- NaRuF6 (No. 149): DFT (PBEsol) lowest zone-center optical phonon frequency (negative if imaginary) 66.49 cm⁻¹
- Au5Pb (No. 155): r2SCAN meta-GGA lowest zone-center optical phonon frequency (negative if imaginary) 11.73 cm⁻¹
- Ti2Co3Al (No. 166): r2SCAN meta-GGA lowest zone-center optical phonon frequency (negative if imaginary) 66.72 cm⁻¹
- YTlSSe (P-6m2), -2.4% uniaxial strain along [0001]: HSE06 hybrid DFT lowest zone-center optical phonon frequency (negative if imaginary) 34.59 cm⁻¹
- In2Ga2PSb3 (No. 8), under 4.5 GPa pressure: SevenNet-l3i5 (machine-learned potential) lowest zone-center optical phonon frequency (negative if imaginary) 35.62 cm⁻¹
- MoPt2Ag (No. 123): EAM (force field) lowest zone-center optical phonon frequency (negative if imaginary) 63.25 cm⁻¹
- Sc5Ru (No. 12): DFT (PBEsol) lowest zone-center optical phonon frequency (negative if imaginary) 110.2 cm⁻¹
- HgBe3Se4 (No. 215): r2SCAN meta-GGA lowest zone-center optical phonon frequency (negative if imaginary) 62.88 cm⁻¹
- HfZrRuZn (No. 139): DFT (PBEsol) lowest zone-center optical phonon frequency (negative if imaginary) 93.49 cm⁻¹
- MgZnTe2 (No. 115): DFT (PBEsol) lowest zone-center optical phonon frequency (negative if imaginary) 52.88 cm⁻¹, average lattice thermal conductivity at 300 K 9.705 W/m·K, lattice thermal conductivity perpendicular to the c axis at 300 K 10.43 W/m·K, lattice thermal conductivity κ_L along c at 300 K 8.261 W/m·K, direction-averaged lattice contribution to the thermal conductivity at 300 K with every element isotopically pure 10.03 W/m·K
- Fe2GaV (Fm-3m): PET-MAD-S 1.6 (machine-learned potential) lowest zone-center optical phonon frequency (negative if imaginary) 235.5 cm⁻¹
- orthorhombic tridymite (SiO2) (No. 20), under 1.5 GPa pressure: r2SCAN meta-GGA lowest zone-center optical phonon frequency (negative if imaginary) 56.57 cm⁻¹
- Ta2WCO2 (No. 38): PET-MAD-S 1.6 (machine-learned potential) lowest zone-center optical phonon frequency (negative if imaginary) -63.66 cm⁻¹
- YAu (No. 194): DFT (PBEsol) lowest zone-center optical phonon frequency (negative if imaginary) 74.29 cm⁻¹
- NbSe (No. 194), lattice parameters set to NbS values: DFT (PBEsol) lowest zone-center optical phonon frequency (negative if imaginary) 187.9 cm⁻¹
- HgZn3SSe3 (No. 8): PET-OMat-S (machine-learned potential) lowest zone-center optical phonon frequency (negative if imaginary) 29.17 cm⁻¹
- L12 FePd3: EAM (force field) lowest zone-center optical phonon frequency (negative if imaginary) 134.7 cm⁻¹
- SrIrGe2 (No. 166), +0.75% isotropic strain within the (0001) plane: DFT (PBEsol) lowest zone-center optical phonon frequency (negative if imaginary) 70.62 cm⁻¹
- CsRbWF6 (No. 156): HSE06 hybrid DFT lowest zone-center optical phonon frequency (negative if imaginary) -281.2 cm⁻¹
- Li4CuSi (No. 123): DFT (PBEsol) lowest zone-center optical phonon frequency (negative if imaginary) 80.98 cm⁻¹
- Sr2Ir2AlSi (No. 99), -4.5% isotropic strain within the (001) plane: r2SCAN meta-GGA lowest zone-center optical phonon frequency (negative if imaginary) 95.18 cm⁻¹
- NbRuNiAl (No. 119): SevenNet-l3i5 (machine-learned potential) lowest zone-center optical phonon frequency (negative if imaginary) 132.0 cm⁻¹
- cubic SrF2, +1.5% [001]/[110] shear strain: DFT (PBEsol) lowest zone-center optical phonon frequency (negative if imaginary) 210.1 cm⁻¹, average lattice thermal conductivity at 300 K 7.904 W/m·K, direction-averaged lattice contribution to the thermal conductivity at 300 K with every element isotopically pure 7.915 W/m·K [measured: unstrained SrF2 (Fm-3m): thermal conductivity = 9.035 W/(m K) (300 K)]
- HfS2 (No. 12): DFT (PBEsol) lowest zone-center optical phonon frequency (negative if imaginary) 56.29 cm⁻¹, average lattice thermal conductivity at 300 K 3.981 W/m·K, direction-averaged lattice contribution to the thermal conductivity at 300 K with every element isotopically pure 3.997 W/m·K
- Ba2MgS2I2 (I4/mmm): DFT (PBEsol) lowest zone-center optical phonon frequency (negative if imaginary) 52.05 cm⁻¹, direction-averaged optical dielectric constant 4.973, n_∞ (orientational average) 2.230, birefringence Δn (n_e − n_o) 0.026
- AuSiAs (R3m): optB88-vdW lowest zone-center optical phonon frequency (negative if imaginary) 80.00 cm⁻¹
- ZrBiSe (No. 71): DFT-LDA lowest zone-center optical phonon frequency (negative if imaginary) 43.10 cm⁻¹
- SnSiO4 (Pnc2): DFT (PBEsol) lowest zone-center optical phonon frequency (negative if imaginary) 160.5 cm⁻¹, direction-averaged optical dielectric constant 4.223, n_∞ (orientational average) 2.055
- Zn3SnS4 (No. 123): PET-OMAD-S (machine-learned potential) lowest zone-center optical phonon frequency (negative if imaginary) -79.88 cm⁻¹
- InAlPAs (No. 25), lattice parameters set to InGaPAs values: HSE06 hybrid DFT lowest zone-center optical phonon frequency (negative if imaginary) 51.78 cm⁻¹
- MgIn2HfO6 (No. 146), uniaxial strain ∥ [11-20]: -4.5%: r2SCAN meta-GGA lowest zone-center optical phonon frequency (negative if imaginary) 121.9 cm⁻¹
- LaCoNiAs2 (No. 119), -3% strain along the [001] axis, no transverse cell relaxation: HSE06 hybrid DFT (remark: doubtful) lowest zone-center optical phonon frequency (negative if imaginary) 90.03 cm⁻¹